When rutile VO2 [P42/mnm] is calculated with TPSS, the volume is 10 Å^3/atom. Measurements on it find a volume of 9.77 Å³/atom (diffraction).

When Al2Cu [P-3m1] is calculated with EAM (force field), the volume is 14 Å^3/atom. In experiments on Al2Cu (I4/mcm), the volume is 14.96 Å³/atom (diffraction).

When monoclinic NbTi2Se6 [C2/m, no. 12] is calculated with DFT-LDA, the DOS near EF (about ±0.2 eV) is 0.459 states/eV per atom.

When monoclinic InGaSb2 [Cm, no. 8] (P1 configuration) is calculated with GGA-PBEsol, the formation enthalpy is -0.1 eV per atom.

We ran GGA-PBE on tetragonal hafnium oxide [P4_2/nmc, no. 137] (-1% biaxial strain parallel to (001)) (remark: without LO-TO splitting) and found that its highest-frequency Γ mode without LO–TO splitting is 680 cm^-1. In the lab, unstrained HfO2 (P21/c) shows a highest zone-centre phonon of 773 cm⁻¹ (Raman scattering).

We ran GGA-PBE on YGaN2 [P-4m2] (+1.5% uniaxial strain along [001]) and found that its harmonic mean of the directional hole effective masses is 1.457 m0, its E_strain is 0.822 meV atom⁻¹ and its applied uniaxial stress (σ > 0 for tension) is 1.249 GPa.

We ran r²SCAN on Ag2LiScCl6 [Fm-3m] (at 6 GPa) and found that its cell parameter a is 9.325 Å, its mass density is 3.934 g/cm³, its average nearest-neighbor distance ⟨dNN⟩ is 2.494 Å, its distance from scandium to the closest atom in its first coordination shell is 2.383 Å, its largest Sc–ligand distance in the first coordination shell is 2.383 Å and its volume change is -11.68 %.

When rhombohedral Hf2Sn3O10 [R-3m, no. 166] is calculated with GGA-PBE, the mass density is 8.637 g/cm³, the average nearest-neighbor distance ⟨dNN⟩ is 2.199 Å, the cell parameter a is 3.571 Å, the c lattice constant is 45.59 Å and the mean distance between the tin site and the 8 closest atoms is 2.230 Å.

When an atomically thin sheet of SnSeS (+3% in-plane biaxial strain) is calculated with HSE06@PBE, the CBM depth below vacuum is 5.1 eV.

We ran PBEsol0 on trigonal Cu2GaAlO4 [P-3m1, no. 164] and found that its calculated smallest direct gap is 4.584 eV.

We ran GGA-PBEsol on trigonal W2SnReS8 [P3m1, no. 156] and found that its calculated electronic band gap is 0.0 eV.

When orthorhombic Ga3Al3P4As2 [Pmm2, no. 25] is calculated with SevenNet-l3i5 (machine-learned potential), the volume is 22 Å^3/atom.

When AgSn2 [Fm-3m] is calculated with MS2, the volume is 25 Å^3/atom.

We ran SevenNet-l3i5 (machine-learned potential) on In2GaAlO6 [Cm] and found that its volume is 12 Å^3/atom.

We ran GGA-PBEsol on LiPtF6 [R-3] (-0.75% biaxial strain in the (0001) plane) and found that its strain perpendicular to the (0001) plane is 0.447 %.

When rhombohedral GaAlSb2 [R3m, no. 160] is calculated with GGA-PBEsol (remark: without LO-TO splitting), the highest-frequency Γ mode without LO–TO splitting is 317 cm^-1.

When orthorhombic PdAuBi8 [C222, no. 21] (-2% biaxial strain parallel to (100)) is calculated with r²SCAN, the DOS near EF (about ±0.2 eV) is 0.565 states/eV per atom, the E_strain is 6.487 meV atom⁻¹ and the mean biaxial stress (tension positive) is -1.690 GPa.

We ran MACE-MPA-0 (machine-learned potential) on monoclinic HfPtSe2Te2 [P2/m, no. 10] and found that its volume is 28 Å^3/atom.

We ran rVV10 on monoclinic CdSn5S6 [Pm, no. 6] (+0.75% biaxial strain parallel to (010)) and found that its average electron effective mass is 0.32 m0.

When rhombohedral Co5SbO8 [R-3m, no. 166] is calculated with PBE+U, the volume is 11 Å^3/atom.

We ran optB88-vdW on trigonal lithium calcium silicate [P3_121, no. 152] (uniaxial ε_[0001] = +2.4%, ε⊥ = 0) and found that its calculated smallest direct gap is 5.126 eV.

When cubic hafnium silicate [F-43m, no. 216] (in the GeSiO4 lattice) is calculated with GGA-PBE, the mean distance between the hafnium site and the 4 closest atoms is 1.817 Å.

When hexagonal AuNi2Sn [P-6m2, no. 187] is calculated with r²SCAN, the DOS near EF (about ±0.2 eV) is 0.485 states/eV per atom and the ⟨vF⟩ is 4.994 10⁵ m/s.

When β-GaSe [P63/mmc] (at 1 GPa) is calculated with HSE06@PBE, the calculated electronic band gap is 1.5 eV. Experimentally, GaSe (P63/mmc) at ambient pressure has a band gap of 2.0 eV.

When trigonal HgZn3S4 [P3m1, no. 156] is calculated with Stillinger-Weber (force field) (remark: without LO-TO splitting), the highest-frequency Γ mode without LO–TO splitting is 460 cm^-1.

When Ge5HfN8 [I-4] is calculated with rev-vdW-DF2, the calculated smallest direct gap is 1.186 eV.

When rhombohedral Ga3Al2P3Bi2 [R3m, no. 160] is calculated with MACE-MPA-0 (machine-learned potential), the arithmetic mean of the Voigt and Reuss shear moduli is 21.62 GPa, the polycrystalline Young's modulus (Hill) is 57.20 GPa, the elastic stiffness constant C11 is 79.66 GPa, the elastic stiffness constant C12 is 36.47 GPa, the elastic stiffness constant C13 is 36.55 GPa and the elastic stiffness constant C33 is 110.5 GPa.

When rhombohedral InSbSe3 [R3m, no. 160] (+0.75% biaxial strain parallel to (0001)) is calculated with r2SCAN+D3(BJ), the harmonic mean of the directional hole effective masses is 0.518 m0, the E_strain is 0.949 meV atom⁻¹ and the mean biaxial stress (tension positive) is 0.767 GPa.

We ran rigid-ion Morse (force field) on corundum-type chromia (-0.5% biaxial strain parallel to (0001)) and found that its E_strain is 0.625 meV atom⁻¹ and its mean biaxial stress (tension positive) is -2.044 GPa.

We ran HSE06@PBE on 6H-silicon carbide (-1% biaxial strain parallel to (0001)) and found that its calculated smallest direct gap is 4.176 eV. In the lab, unstrained SiC (cubic, F-43m) shows a smallest direct gap of 6.0 eV (300 K).

We ran DFT-LDA on Rb2NaAgTi2O6 [C2] (+6.75% shear strain between [001] and [010]) and found that its calculated smallest direct gap is 2.226 eV.

When tetragonal Ag2TaNbS6 [P4/m, no. 83] (at a pressure of 6 GPa) is calculated with GGA-PBE, the cell parameter a is 6.418 Å, the c lattice constant is 4.657 Å, the mass density is 5.903 g/cm³, the average nearest-neighbor distance ⟨dNN⟩ is 2.445 Å and the mean distance between the silver site and the 4 closest atoms is 2.718 Å.